Simulation summary

DFT-PBEsol gives TiPtSi₂ (Pmmm) (-1.2% [010] uniaxial strain) a longest distance from Si to its first shell of neighbours of 2.837 Å and a mean transverse strain of 0.644 %.
PET-MAD-S 1.6 (machine-learned potential) gives a nanosheet of TaMoSe₄ (+3% in-plane uniaxial strain perpendicular to the shortest lattice vector, other dimensions fixed) an energy relative to the unstrained cell of 8.254 meV/atom and a uniaxial stress, positive in tension of 2.612 N/m.
DFT-PBE gives PbCdSSe (R3m) (under uniaxial strain of +2% in the [0001] direction, other dimensions fixed) a calculated smallest direct gap of 0.917 eV.
r²SCAN+rVV10 gives ordered W₀.₅Mo₀.₅O₂ (P6̄m2) a formation energy of -2.08 eV/atom.
SevenNet-0 (machine-learned potential) predicts that ZrSn₃O₆ (P4/mmm) has a formation energy of -1.80 eV/atom.
DFT-PBE predicts that hcp Re (-1.6% [11̄00] uniaxial strain) has a density of states within about 0.2 eV of the Fermi level of 0.798 states/eV per atom, an energy relative to the unstrained cell of 5.851 meV/atom and a uniaxial stress, positive in tension of -8.045 GPa.
DFT-PBE predicts that ScGaO₃ (Pm3̄m) has a volume of 13.4 Å³/atom.
GFN1-xTB (tight binding) predicts that Pt₅S₄ (P2₁/c) has a volume of 18.3 Å³/atom.
DFT-PBE gives LaTiY2O6 (P3m1) (on the lattice of LaLuY2O6) a magnetic moment of 0.10 μB/atom.
DFT-r2SCAN predicts that W3Mo5 (Cmm2) has a lattice constant a of 3.160 Å, a lattice constant b of 4.477 Å, a lattice constant c of 17.87 Å, a density of 13.54 g/cm³ and a mean distance to the nearest neighbour of 2.734 Å.
DFT-r2SCAN predicts that AgZrS₂ (R3m) has a formation energy of -1.16 eV/atom.
Experimentally, unstrained SiO2 (P6222) has a volume of 13.23 Å³/atom (diffraction). DFT-r2SCAN gives SiO2 (P6222) (-0.75% uniaxial strain along [1-100]) a volume of 13.6 Å³/atom.
SevenNet-l3i5 (machine-learned potential) gives YSc₂N₃ (P2/m) a formation energy of -1.82 eV/atom.
DFT-PBE gives CsRbSnBr₃I₃ (C2) an electron effective mass of 0.42 m_e.
As measured, unstrained LaAlO3 (perovskite) has a band gap of 5.6 eV (d-state bandgap). PBEsol+D4 predicts that cubic LaAlO₃ (Pm3̄m) (-1% [001] uniaxial strain) has a calculated band gap of 3.34 eV.
DFT-PBEsol gives LiNa2CuSe2 (P-6m2) (+1% biaxial strain in the (0001) plane) a lattice constant a of 4.197 Å, a lattice constant c of 7.815 Å, a density of 3.823 g/cm³, a mean distance to the nearest neighbour of 2.649 Å, a shortest distance from Na to its first shell of neighbours of 3.102 Å and a longest distance from Na to its first shell of neighbours of 3.124 Å.
optB86b-vdW gives GeSi₂N₄ (Imma) (+1.6% biaxial strain in (001), no Poisson relaxation) a calculated smallest direct gap of 1.750 eV.
PET-OMat-S (machine-learned potential) gives rock-salt LaP (Fm3̄m) (+2.4% biaxial strain in (001), no Poisson relaxation) an energy relative to the unstrained cell of 16.77 meV/atom and a mean in-plane stress, positive in tension of 3.828 GPa.
DFT-PBEsol predicts that YErV2O8 (I-4) (+3% biaxial strain in the (001) plane) has a lattice constant a of 5.155 Å, a lattice constant c of 10.79 Å, a density of 5.629 g/cm³, a mean distance to the nearest neighbour of 1.835 Å, a shortest distance from Er to its first shell of neighbours of 2.328 Å and a longest distance from Er to its first shell of neighbours of 2.416 Å.
In the lab, SrO (Fm-3m) shows a volume of 17.18 Å³/atom (diffraction). DFT-PBEsol predicts that rock-salt SrO has a volume of 16.8 Å³/atom.
rev-vdW-DF2 gives Sc₂B₃N₅ (Fmm2) (at the lattice parameters of Al₂B₃N₅) a mean distance to the nearest neighbour of 1.501 Å and a mean distance from the Sc site to its 3 nearest neighbours of 1.965 Å.
MS2 predicts that TaGe₂ (P6₂22) (ε_biax = +2.25% in the (0001) plane) has a density of states within about 0.2 eV of the Fermi level of 0.367 states/eV per atom.
DFT-PBEsol predicts that In₂Ga₅As₂Sb₅ (Cm) (ε_biax = +1% in the (100) plane) has a volume of 28.7 Å³/atom.
DFT-r2SCAN gives Nb₂V₂WMo (C2/m) (at the lattice parameters of Zr₂V₂WMo) a density of states within about 0.2 eV of the Fermi level of 0.478 states/eV per atom.
PBE+D4 gives BiSb (Fm3̄m) a formation energy of 0.02 eV/atom.
RPBE gives HfMo₃N₄ (P2/m) (remark: doubtful: it includes the strain energy of another functional's geometry) a formation energy of -0.46 eV/atom.
SCAN gives MoVN2 (Pmm2) a formation energy of -0.91 eV/atom.
In the lab, HgSO4 (orthorhombic, Pmn21) at ambient pressure shows a density of 6.47 g/cm³ (298 K). DFT-PBE predicts that HgSO4 (F-43m) (at 2 GPa) has a lattice constant a of 8.405 Å, a density of 3.318 g/cm³, a mean distance to the nearest neighbour of 1.588 Å, a shortest distance from Hg to its first shell of neighbours of 2.167 Å, a longest distance from Hg to its first shell of neighbours of 2.167 Å and a change in volume of -3.491 %.
DFT-PBEsol gives ordered Zr₀.₂Ti₀.₈N (R3̄m) (+1% [0001] uniaxial strain) a volume of 9.8 Å³/atom.
DFT-PBEsol gives PdFe₂Co (P3m1) a magnetic moment of 1.82 μB/atom.
r²SCAN+D3(BJ) predicts that ordered Ga₀.₄Al₀.₆As (I4̄m2) (ε_biax = -0.8% in the (001) plane) (remark: doubtful) has an electron effective mass of 0.34 m_e.
DFT-PBEsol predicts that In5GaBi6 (P-4m2) (+1.5% biaxial strain in the (100) plane, other dimensions held) has a mean in-plane stress, positive in tension of 1.297 GPa.